{"compound": "CrVS4", "space_group": "P-6m2", "system": "+1.5% biaxial strain in the (0001) plane", "method": "PBE+D3(BJ)", "computed VBM–CBM gap [eV]": 0.00}
{"compound": "Sn2OF2", "space_group": "C2/m", "system": "+0.8% biaxial strain in the (100) plane", "method": "HSE06", "remark": "doubtful: the cell may not be fully relaxed", "computed VBM–CBM gap [eV]": 3.30}
{"compound": "ZrWO5", "space_group": "Pm", "system": "+2% (001) biaxial strain", "method": "PBE0@PBE", "computed VBM–CBM gap [eV]": 3.07}
{"compound": "monoclinic Fe3Se4", "space_group": "C2/m", "system": "spin-unpolarized", "method": "HSE06", "computed VBM–CBM gap [eV]": 0.00, "experiment": "Fe3Se4 (C2/m): band gap 0 eV (metallic, no gap)"}